| Crystal | Symmetry | Case | experiment | Theory | Result |
|---|---|---|---|---|---|
| SnS | Pnma, no. 62 | -1.6% equibiaxial strain in (010) | unstrained SnS (orthorhombic, Pnma): smallest direct gap = 1.3 eV (approximate) | GW (G₀W₀@PBE) | theoretical smallest direct gap 0.903 eV |
| rock salt NbC | Fm3̄m, no. 225 | - | volume = 11.16 Å³/atom (diffraction) | SevenNet-0 (machine-learned potential) | volume 11.4 Å³ per atom |
| Pb₂TiRuO₆ | Pmm2, no. 25 | -1.6% equibiaxial strain in (001) | - | hybrid DFT (HSE06) | largest spin moment on one atom 1.099 μB |
| ferroelectric orthorhombic ZrO₂ | - | - | ZrO2 (phase not stated): formation enthalpy = -3.732 eV/atom (298 K) | MACE-MPA-0 (machine-learned potential) | formation energy -3.51 eV per atom |
| Cs₄GaVAs₄ | I222, no. 23 | -1.2% equibiaxial strain in (010) | - | DFT (LDA) | magnetic moment 0.01 μB per atom |
| NaP | P4/mmm, no. 123 | - | - | DFT (PBE) | lowest optical phonon at the zone centre (negative if imaginary) 173.3 cm⁻¹ |
| In2PSb | P3m1 | -3.6% biaxial strain in the (10-10) plane, other dimensions held | - | DFT (PBEsol) | theoretical band gap 0.00 eV |
| AuNiPdSn | P3m1, no. 156 | +1.2% equibiaxial strain in (112̄0) | - | PET-MAD-S 1.6 (machine-learned potential) | energy relative to the unstrained cell 2.079 meV/atom; mean in-plane stress, positive in tension 1.446 GPa |
| FeMn2CSi | P4/mmm | - | - | DFT (PBEsol) | density of states within about 0.2 eV of the Fermi level 0.830 states/eV per atom; spin polarisation near the Fermi level -45.36 %; largest spin moment on one atom 0.954 μB |
| CdHgSe2 | P3m1 | +2.4% uniaxial strain along [1-100], other dimensions held | - | Stillinger-Weber (force field) | lowest optical phonon at the zone centre (negative if imaginary) 58.02 cm⁻¹ |
| Bi₂RuFeO₆ | C2/m, no. 12 | - | - | DFT (LDA) | magnetic moment 0.45 μB per atom |
| KBiHf₂O₆ | Amm2, no. 38 | under biaxial strain of +4.5% in the (001) plane, other dimensions fixed | - | DFT (PBE) | theoretical smallest direct gap 3.507 eV |
| Ca₂SiCO₆ | R32, no. 155 | - | - | DFT (PBE) | elastic constant C33 77.94 GPa; elastic constant C44 29.57 GPa |
| Ge-III | - | - | Ge (Fd-3m): shear modulus = 54.5 GPa (isotropic aggregate from single-crystal elastic constants), Young's modulus = 130 GPa | DFT (PBE) | shear modulus (Hill average) 41.89 GPa; Young's modulus (Hill average) 98.93 GPa; elastic constant C11 136.6 GPa; elastic constant C12 19.37 GPa; elastic constant C13 24.24 GPa |
| Sn₂Pb₅Si | P3m1, no. 156 | - | - | PET-OMat-S (machine-learned potential) | formation energy 0.30 eV per atom |
| LaAlO₃ | I4/mcm, no. 140 | uniaxial strain ∥ [001]: +3% | unstrained LaAlO3 (Pm-3m): volume = 11.08 Å³/atom (diffraction) | DFT (PBE) | volume 11.3 Å³ per atom |